{"compound": "L12 FePt3", "space_group": "Pm-3m", "method": "SevenNet-0 (machine-learned potential)", "remark": "not the ground state", "Hill-averaged shear modulus GH [GPa]": 56.22, "Hill Young's modulus EH [GPa]": 157.4, "elastic modulus C11 [GPa]": 307.3, "elastic modulus C12 [GPa]": 239.9, "elastic modulus C44 [GPa]": 79.20, "polycrystalline Poisson's ratio ν (Hill average)": 0.400}
{"compound": "tetragonal O4Sn3Zn", "space_group": "P4mm", "method": "LDA", "mh* (harmonic average over directions) [m₀]": 0.858}
{"compound": "hexagonal PbSb", "space_group": "P6/mmm", "method": "r2SCAN", "density of electronic states g(E) within roughly 0.2 eV on either side of the Fermi level [states/eV per atom]": 0.547, "mean Fermi speed [10⁵ m/s]": 13.39}
{"compound": "Ti2C", "space_group": "Fd-3m", "system": "+1.5% biaxial strain in the (001) plane", "method": "PBE", "density of electronic states g(E) within roughly 0.4 eV on either side of the Fermi level [states/eV per atom]": 0.560, "E_strained − E_unstrained [meV/atom]": 3.449, "average in-plane stress (tensile positive) [GPa]": 2.783}
{"compound": "Pd3AgCuIn", "space_group": "P3m1", "method": "LDA", "heat of formation [eV atom⁻¹]": -0.3}
{"compound": "orthorhombic BiGe2O6Ta", "space_group": "Amm2", "method": "MACE-MPA-0 (machine-learned potential)", "lowest zone-center optical phonon frequency (negative if imaginary) [cm-1]": 58.93}
{"compound": "LaPt2Si", "space_group": "R-3m", "method": "PBE", "density of electronic states g(E) within roughly 0.2 eV on either side of the Fermi level [states/eV per atom]": 0.436, "mean Fermi speed [10⁵ m/s]": 6.313}
{"compound": "monoclinic ReS4Sn", "space_group": "P2/m", "method": "r2SCAN+rVV10", "density of electronic states g(E) within roughly 0.2 eV on either side of the Fermi level [states/eV per atom]": 0.596}
{"compound": "Sn2Si3O10", "space_group": "C2", "method": "r2SCAN", "V/N [A^3/atom]": 26}
{"compound": "chalcopyrite AgInSe2", "space_group": "I-42d", "method": "PBE", "volumetric mass density [g cm⁻³]": 5.455, "average nearest-neighbor distance [Å]": 2.654, "cell length a [Å]": 6.195, "unit cell dimension c [Å]": 12.08, "avg. NN distance at the In site (4 neighbors) [Å]": 2.647, "experimental value": "density 5.8 g/cm³ (chalcopyrite), a = 6.102, c = 11.69 Å (chalcopyrite, 298 K)"}
{"compound": "rhombohedral MnRu3", "space_group": "R-3m", "system": "on the lattice of MnFe3", "method": "PBEsol", "density of electronic states g(E) within roughly 0.2 eV on either side of the Fermi level [states/eV per atom]": 1.444, "mean Fermi speed [10⁵ m/s]": 3.611, "spin polarization near the Fermi level [%]": 15.41, "maximum atom-resolved spin moment [Bohr magnetons]": 1.421}
{"compound": "wurtzite GaP", "space_group": "P6_3mc", "method": "PBE", "effective mass of electrons [m₀]": 0.18, "experimental value": "GaP (F-43m): electron mass 0.25 m_e (n-type, cyclotron mass, B along [100], pulsed-field cyclotron resonance)"}
{"compound": "orthorhombic Al4NbTi", "space_group": "Amm2", "method": "PET-MAD-S 1.6 (machine-learned potential)", "heat of formation [eV atom⁻¹]": -0.4}
{"compound": "rhombohedral B2HgO6Ti", "space_group": "R-3", "method": "MACE-MPA-0 (machine-learned potential)", "remark": "without LO-TO splitting", "highest-frequency Γ mode without LO–TO splitting [cm-1]": 1146}
{"compound": "hexagonal LuO4P", "space_group": "P6_222", "system": "on the lattice of CePO4", "method": "PBEsol", "average nearest-neighbor distance [Å]": 1.704, "avg. NN distance at the Lu site (8 neighbors) [Å]": 2.465}
{"compound": "orthorhombic MgO6PbZr2", "space_group": "Pmm2", "method": "PBE", "remark": "doubtful: it includes the strain energy of another functional's geometry", "heat of formation [eV atom⁻¹]": -2.7}
{"compound": "Ga3SeTe2", "system": "2D sheet, +3% biaxial strain in its plane", "method": "PBE", "remark": "doubtful", "E_vac − E_VBM [eV]": 5.3}
{"compound": "alpha-GeTe", "space_group": "R3m", "method": "PET-OMat-S (machine-learned potential)", "Hill-averaged shear modulus GH [GPa]": 19.42, "Hill Young's modulus EH [GPa]": 47.71, "elastic modulus C11 [GPa]": 71.47, "elastic modulus C12 [GPa]": 20.04, "elastic modulus C13 [GPa]": 18.89, "elastic modulus C33 [GPa]": 29.57, "experimental value": "shear modulus 23.4 GPa (ultrasonic pulse-echo time of flight), Young's modulus 58.5 GPa (rhombohedral, ceramic, 300 K, derived from ultrasonic sound velocities)"}
{"compound": "trigonal C4Si3Ti", "space_group": "P3m1", "method": "PET-OMat-S (machine-learned potential)", "Hill-averaged shear modulus GH [GPa]": 112.5, "Hill Young's modulus EH [GPa]": 281.7, "elastic modulus C11 [GPa]": 393.4, "elastic modulus C12 [GPa]": 101.6, "elastic modulus C13 [GPa]": 77.32, "elastic modulus C33 [GPa]": 404.3}
{"compound": "monoclinic O7ScSi2Y", "space_group": "C2", "system": "+3.6% biaxial strain in the (001) plane, other dimensions held", "method": "PBEsol", "effective mass of electrons [m₀]": 2.13}
{"compound": "cubic Cl6K2Sn", "space_group": "Fm-3m", "system": "at 1 GPa", "method": "PBEsol", "V/N [A^3/atom]": 26, "experimental value": "Cl6K2Sn (Fm-3m) at ambient pressure: volume 27.64 Å³/atom (diffraction)"}
{"compound": "hexagonal AlB3N4", "space_group": "P-6m2", "method": "r2SCAN+D3(BJ)", "V/N [A^3/atom]": 11}
{"compound": "cubic HfSi2", "space_group": "Fm-3m", "method": "SCAN", "V/N [A^3/atom]": 20, "experimental value": "HfSi2 (Cmcm): volume 16.23 Å³/atom (diffraction)"}
{"compound": "KLaSn2O6", "space_group": "P4/mmm", "method": "PBE", "calculated bandgap energy [eV]": 1.2}
{"compound": "LaLuIn2O6", "space_group": "R32", "method": "PBEsol", "effective mass of electrons [m₀]": 0.39}
{"compound": "rhombohedral FeNi4Ru3", "space_group": "R-3m", "system": "at 5 GPa", "method": "LAK", "net magnetization [μB/atom]": 1.0}
{"compound": "tetragonal FeN2RbSc", "space_group": "P-4m2", "method": "MACE-MPA-0 (machine-learned potential)", "remark": "not the ground state", "V/N [A^3/atom]": 20}
{"compound": "tetragonal InN4Sc2Y", "space_group": "I4/mmm", "method": "PBEsol", "volumetric mass density [g cm⁻³]": 5.882, "average nearest-neighbor distance [Å]": 2.299}
{"compound": "rhombohedral NiPtS2", "space_group": "R3m", "method": "LDA", "V/N [A^3/atom]": 15}
{"compound": "trigonal Ge2InSbTe5", "space_group": "P3m1", "method": "HSE06", "calculated bandgap energy [eV]": 0.3}
{"compound": "orthorhombic MoNbW", "space_group": "Fmm2", "system": "+3.6% biaxial strain in the (001) plane, other dimensions held", "method": "optB88-vdW", "calculated bandgap energy [eV]": 0.0}
{"compound": "orthorhombic ScSi2Sn2Sr", "space_group": "Amm2", "system": "-1% biaxial strain in the (001) plane", "method": "PBEsol", "cell length a [Å]": 6.310, "cell length b [Å]": 4.166, "unit cell dimension c [Å]": 10.27, "volumetric mass density [g cm⁻³]": 5.241, "average nearest-neighbor distance [Å]": 2.865, "smallest first-neighbour distance of tin [Å]": 2.824}